DFT results

tetragonal KMgSb (#129) by PET-OMat-S (machine-learned potential) (remark: without LO-TO splitting) => ω$_{max}$(Γ) 257 1/cm
hexagonal Na$_{3}$Sb (#194), with the lattice vectors of Na$_{3}$As by SevenNet-l3i5 (machine-learned potential) (remark: without LO-TO splitting) => ω$_{max}$(Γ) 233 1/cm
monoclinic BaSeS (#9) by MACE-MPA-0 (machine-learned potential) (remark: without LO-TO splitting) => ω$_{max}$(Γ) 321 1/cm
zinc-blende CdTe (#216), biaxially strained by +1.2% in the (001) plane by GGA-PBE (remark: without LO-TO splitting) => ω$_{max}$(Γ) 130 1/cm [measured: unstrained CdTe (F-43m): highest zone-centre phonon = 141 cm⁻¹ (Raman scattering)]